Simulation summary

In experiments on Pd1 Se2 (layered pentagonal, Pbca), the band gap is 0.49 eV (300 K, photoconductor spectral response). With OFR2, we obtain for Pd1 Se2 (Pa-3) a calculated VBM–CBM gap of 0.0 eV. With PBEsol, we obtain for Bᵢ (q = 0) in B2 O6 Pb1 Zr1 (R-3) (supercell of 30 atoms) a total spin moment per cell of 1 μB and a largest on-site spin moment of 0.079 μB. With r2SCAN+rVV10, we obtain for Ca_In in Bi2Te3-type In₂Te₃ (1/14 substitution) (remark: doubtful: the cells may differ in a second way, such as a distortion that only some of them made, so their differences needn't come from the stated change) a N(E) within ~0.4 eV of EF of 0.365 states/eV per atom. With r2SCAN+SOC, we obtain for Mg substituting for Zn (site 1 of 2) in Ag6Zn6Sn (C2/m) (1 in 12) (remark: doubtful: it includes the strain energy of another functional's geometry) an energy of substitution of -0.1 eV. With AM05, we obtain for O3 S1 Si2 (C2) (remark: doubtful: it includes the strain energy of another functional's geometry) a heat of formation of -2.2 eV atom⁻¹. Calculations on Mo1 Nb4(110) (I4/m) (film thickness 20.6 Å) with optB86b-vdW yield a N(E) within ~0.2 eV of EF of 1.124 states/eV per atom. With r²SCAN, we obtain for P_S (site 3 of 5) in Cd5 S5 Te1 Zn1 (Cm) (1/15 substitution) an a of 15.60 Å, a unit-cell parameter b of 4.077 Å, a lattice parameter c of 10.07 Å, a doped-site bond distance d_avg, averaged over the 4 nearest neighbours of 2.426 Å and a change in cell volume per atom of -0.010 %. With MS-PBEl, we obtain for a neutral N interstitial in Mg2TaPd9 (P4/mmm) (24-atom cell, from the pure elements) (remark: doubtful: it includes the strain energy of another functional's geometry) a formation energy E_f of 1.5 eV. Calculations on La8 Pt2 Ru3 (P-1) with vdW-DF2 yield a N(E) within ~0.4 eV of EF of 0.725 states/eV per atom. With PBEsol, we obtain for Cu3Au-type MgPt₃(311) (film thickness 10.6 Å) a WF of 4.7 eV. With r²SCAN, we obtain for Al2 Cu1 Ga1 Ir2 Ti3(010) (Amm2) (film thickness 6.2 Å) a WF of 4.5 eV. With LDA, we obtain for Mg1 S3 Se1 Zn3(11-20) (P3m1) (film thickness 3.9 Å) (remark: doubtful: it includes the strain energy of another functional's geometry) a surface energy γ of 0.6 J m-2.